Calculated properties

We ran vdW-DF3-opt2 on MgSc2Zr [P4/mmm] and found that its mean atomic volume is 23 Å³ per atom.
We ran r²SCAN on Hf₃TiC₂N₂ [P-6m2, No. 187] and found that its mean atomic volume is 12 Å³ per atom.
When PtZn₃ [Pmm2, No. 25] is calculated with BEEF-vdW, the mean atomic volume is 15 Å³ per atom.
When ZrGe₂ [P6₂22, No. 180] is calculated with GGA-PBEsol, the mean atomic volume is 18 Å³ per atom. In experiments on ZrGe2 (Cmcm), the volume is 17.78 Å³/atom (diffraction).
We ran BLYP on R-Nb₂O₅ and found that its mean atomic volume is 15 Å³ per atom. In the lab, Nb2O5 (C2/m) shows a volume of 14.64 Å³/atom (diffraction).
When Sc₂RuNi [P4/mmm, No. 123] (pressurized to 20 GPa) is calculated with r²SCAN, the mean atomic volume is 14 Å³ per atom.
When 10H-SiC [P3m1, No. 156] is calculated with GFN1-xTB (tight binding), the mean atomic volume is 11 Å³ per atom. As measured, it has a volume of 10.34 Å³/atom (diffraction).
We ran r²SCAN on WRu₂Ir [P4/mmm, No. 123] and found that its mean atomic volume is 14 Å³ per atom.